- GeSiO4 in Cc: HSE06 theoretical band gap 6.1 eV
- TiSiC2 in P3m1, P3m1 order with 38% unlike pairs: HSE06 theoretical band gap 1.5 eV
- Bi2Cd2S4IBr in Cm: PBEsol theoretical band gap 1.7 eV
- CuAu-ordered GaInP2: PBE theoretical band gap 0.8 eV; vs expt.: GaInP2 (alloy, F-43m): band gap = 1.9 eV (295 K)
- NbBiSn2O6, freestanding sheet, +0.8% biaxial strain in its plane: r2SCAN theoretical band gap 3.0 eV
- GaSc2YN4 in R-3m: TPSS theoretical band gap 0.5 eV
- KLiS2 in P63/mmc: GW (G0W0 from PBE) theoretical band gap 2.7 eV
- Al5Ti3 in Pmmm, +3% biaxial strain in the (010) plane, other dimensions held: PBEsol theoretical band gap 0.0 eV